Within our DFT code (r²SCAN), Ga-doped Si (10^19.55 cm⁻³) grown at 1200 °C is found to have a log10 of the p-type carrier density in 1/cm³ of 19.55, an acceptor binding energy of 0.0398 eV, a log₁₀ of the solute saturation concentration in cm⁻³ of 20.51 and a supersaturation expressed as a chemical potential difference of -0.451 eV.

Within PBE electron-phonon scattering with PBE bands corrected to HSE06, in an energy-diffusion equation, 10 µm of 3C-Al3GaN4, doped to 2e15 cm⁻³ is found to have a drift velocity of electrons at breakdown of 1.01 10⁷ cm/s.

Within r²SCAN+rVV10, a BaPt(10-12) slab (space group P6_3/mmc) is found to have an electron work function of 2.5 eV.

Within r2SCAN, ThW2O8 (space group I4/m) is found to have an average electron effective mass of 1.65 mₑ.

Within r²SCAN+U, Na2MoO4 (space group Cmcm) is found to have an atomic volume of 15 Å^3/atom. Measurements on Na2MoO4 (Fd-3m) find a volume of 13.50 Å³/atom (298 K, diffraction).

LiBaRh4 (space group P-6m2) was studied in r2SCAN, where its atomic volume equals 18 Å^3/atom.

Within VASP (r²SCAN), InP doped with zinc to a concentration of 1.2×10¹⁵ cm⁻³ at a strain of +0.56% is found to have a binding energy of 38.5 meV, an rms radial extent of 2.62 nm and a carrier freeze-out point of 74.5 K.

Nd2Rh2CuGe3 (space group Amm2) was studied in r2SCAN, where its atomic volume equals 19 Å^3/atom.